First-principles data

crystal, symmetry, system, functional, result, observed
ordered BeZn2S1.5Se1.5, "P1, No. 1", "Cl(S) defect (site 1 of 3), substitution level 1/9", PBEsol, cell length a 3.761 Å; unit cell dimension b 7.675 Å; c 8.396 Å; avg. dopant–NN distance (4 neighbors) 2.456 Å; relative change in volume per atom 1.012 %, -
Ga4SbP3, P-43m, -, PBE, cell length a 5.685 Å, -
WMo2S3Se3, "Cm, No. 8", "Br(Se) defect (next to 3 Mo), substitution level 1/9", PBE+D3(BJ), cell length a 12.53 Å; unit cell dimension b 3.214 Å; c 9.664 Å; avg. dopant–NN distance (3 neighbors) 2.605 Å; relative change in volume per atom 0.027 %, -
Sr4Bi3, I-43d, "Ge substituting for Bi, 16.7% Ge", LDA, cell length a 9.833 Å; avg. dopant–NN distance (8 neighbors) 3.374 Å; relative change in volume per atom -2.277 %, -
Sb2Ge3O9, P63/m, -, r²SCAN+D3(BJ), cell length a 7.058 Å; c 9.576 Å; volumetric mass density 4.867 g/cm^3; avg. NN distance r_NN 1.778 Å; average interlayer spacing 4.788 Å, "a = 7.082, c = 9.562 Å (diffraction)"
PbSnTe2, "Cmmm, No. 65", -1% biaxial strain in the (110) plane ({100} of the parent cubic lattice), PBEsol, cell length a 6.307 Å; unit cell dimension b 6.374 Å; c 6.310 Å, -
AlN, Fm-3m, "Ge substituting for Al, 1 in 16", PBE, cell length a 4.100 Å; avg. dopant–NN distance (6 neighbors) 2.120 Å; relative change in volume per atom 2.476 %, -
SbFeO3, "R3c, No. 161", -, PBEsol, cell length a 5.540 Å; c 13.72 Å, -